potassium ferrate(V) in Pnma, orthorhombic / r2SCAN+U (remark: the magnetic order is undecided) / largest atomic moment 2.29 μB / magnetisation 0.26 T / lead of parallel spins over the best other order 1 meV per magnetic atom
trimanganese tellurate in R-3, rhombohedral / r2SCAN+U / bulk modulus 130 GPa
CuNbO3F in P-1, triclinic / r²SCAN / formation energy -2.3 eV per atom
TiV2C2 in Immm, orthorhombic / r²SCAN / density 5.22 g/cm³ / energy above competing phases 13 meV/atom / cohesive energy 6.58 eV/atom / states at Fermi level 0.36 per eV per atom
FePd12Sn3 in P4/mmm, tetragonal / r²SCAN / volume 16 Å³ per atom
α-tellurium(IV) oxide in P41212, tetragonal / r²SCAN / shear modulus 20.1 GPa / Young's modulus 51.7 GPa [measured: shear modulus 20.4 GPa (paratellurite, 298 K, isotropic average), Young's modulus 45 GPa]
La3Al5TaO14 in C2, monoclinic / r²SCAN / volume 13 Å³ per atom
hexagonal divanadium nitride / r²SCAN / net magnetic moment 0.0 μB per atom
Ga2GeTe in I-42d / r²SCAN / net magnetic moment 0.0 μB per atom
Ag2BeGeSe4 in I-4, tetragonal / AFQMC on cohesion (with the RPA's size correction) / cohesive energy by AFQMC 3.406 eV per atom / share of the cohesive energy that comes from correlation 45 %
TaMo7 (112) surface in Immm, orthorhombic / r²SCAN / work function 4.3 eV
BaLa4Cu4FeO13 in P4/m, tetragonal / r2SCAN+rVV10 / density 7.04 g/cm³ / energy above competing phases -19 meV/atom / cohesive energy 5.83 eV/atom / states at Fermi level 0.19 per eV per atom
Ti3Mn in Immm / PBEsol+DMFT at 600 K with a fixed double counting, paramagnetic / paramagnet's gap by DMFT 0.0 eV / mass enhancement by DMFT 1.20 / electronic heat capacity coefficient γ by DMFT, per formula unit 9.4 mJ/(mol K²) / largest instantaneous local moment along one axis by DMFT 1.83 μB / lasting local moment by DMFT 0.13 μB
Fe9ZnGe2 in P-3m1, trigonal / r²SCAN / net magnetic moment 1.9 μB per atom
MnCu7 in Fm-3m / r²SCAN / formation energy 0.0 eV per atom
dolomite-type SrSn(BO3)2 in R-3 / DD-r2SCANH with spin-orbit coupling / excess of the least direct gap over the band gap by DD-r2SCANH 0.53 eV
Mn2VGa in P4/mmm, tetragonal / r²SCAN / density 6.91 g/cm³ / energy above competing phases 21 meV/atom / cohesive energy 3.78 eV/atom / states at Fermi level 0.30 per eV per atom
Ce3Ni6Ga5 in Immm, orthorhombic / r2SCAN+DMFT at 600 K with a fixed double counting and no 4f levels on trivalent Ce, paramagnetic / paramagnet's gap by DMFT 0.0 eV / instantaneous local moment by DMFT 1.001 μB / mass enhancement by DMFT 1.17 / lasting local moment by DMFT 0.08 μB
lanthanum metaborate in C2/c, monoclinic / HSE / computed band gap 7.4 eV
Co in Fm-3m, (111) surface / r²SCAN / surface energy 2.4 J/m² [measured: Co (Fm-3m): mean surface energy 2.282 J/m² (high temperature, near melting point)]
FeSi-type RuGe / r²SCAN / shear modulus 90 GPa / Young's modulus 232 GPa
Ba(ClO3)2·H2O in C2/c, monoclinic / HSE / computed band gap 7.1 eV
Fe8Co2Ga (111) surface in C2/m, monoclinic / r²SCAN / surface energy 2.5 J/m²
Th2TiAl3 (01-12) surface in R-3m, rhombohedral / r²SCAN / work function 3.5 eV
chalcopyrite BeGeAs2 / r2SCAN+rVV10 / density 4.90 g/cm³ / energy above competing phases -66 meV/atom / cohesive energy 3.76 eV/atom
LaPt6B2 in P6/mmm, hexagonal / r²SCAN / shear modulus 48.4 GPa / Young's modulus 133 GPa
Zn2GeSiP4 in I-4, tetragonal / r2SCAN+rVV10 / volume 19 Å³ per atom
Sc4C3 in I-43d, cubic / r²SCAN / bulk modulus 118 GPa [measured: bulk modulus 157 GPa]
ordered Hf0.5Ti0.5Ru (110) surface in P4/mmm, tetragonal / r²SCAN / work function 4.4 eV
high-pressure Ama2 lithium tetrahydridoborate / r²SCAN / shear modulus 10 GPa / Young's modulus 24 GPa
SrCo2GeN in Cmcm, orthorhombic / r²SCAN / volume 15 Å³ per atom
Cu3AsTe4 (102) surface in I-42m, tetragonal / r2SCAN+rVV10 / work function 5.1 eV